Calculated properties

Zr3HfZn4 (space group P4/mmm) was studied in DFT (r2SCAN) (remark: doubtful), where its ab-plane electron-phonon resistivity at 300 K equals 28.43 μΩ·cm, its phonon-limited resistivity along the c axis at 300 K equals 37.94 μΩ·cm, its electron-phonon interaction constant lambda equals 0.095 and its mean free path l_e of conduction electrons at 300 K equals 18.69 nm.

Hg2Zn3S5 (space group R3m) was studied in PET-MAD-S 1.6 (machine-learned potential), where its formation enthalpy equals -0.67 eV atom⁻¹.

CdZn4S3Te2 (space group Imm2) was studied in DFT (r2SCAN), where its lowest optical-branch frequency at the BZ center (negative for an imaginary mode) equals 37.00 cm-1.

Ag2CdVTe4 (space group I-42m) was studied in DFT (PBEsol), where its bulk modulus B equals 49 GPa.

MgCd4Se5 (space group R3m) was studied in hybrid DFT (HSE06) (remark: without LO-TO splitting), where its ω_max(Γ) equals 300 cm-1.

Zr2SiGeO8 (space group I-4m2) (+1% biaxial strain in the (110) plane) was studied in r²SCANh, where its calculated min. direct gap equals 6.365 eV.

Within DFT (PBEsol), Al4NPSbAs (space group I-4) is found to have a calculated band-gap energy of 0.71 eV.

Within rVV10, Hf2TiS2Se4 (space group C2/m) is found to have a shear modulus (VRH average) of 23.75 GPa, a Hill-averaged Young's modulus of 58.80 GPa and a Poisson's ratio (Voigt–Reuss–Hill average) of 0.238.

In experiments on SnS (Pnma), the volume is 24.54 Å³/atom (diffraction). Within DFT (r2SCAN), orthorhombic SnS (space group Pnma) is found to have a V/N of 25.6 Å3/atom.

Within PET-OMAD-S (machine-learned potential), CdBeSeTe (space group Pmm2) is found to have a Tr(κ_L)/3 at 300 K of 9.454 W/m-K and an isotropic average of the lattice thermal conductivity tensor at 300 K in the absence of isotopic disorder of 9.811 W/m-K.

Within DFT (PBEsol), MoGe (space group P213) is found to have a V/N of 15.1 Å3/atom.

Within hybrid DFT (HSE06), Ca4AuZn (space group P4/mmm) is found to have a calculated band-gap energy of 0.00 eV.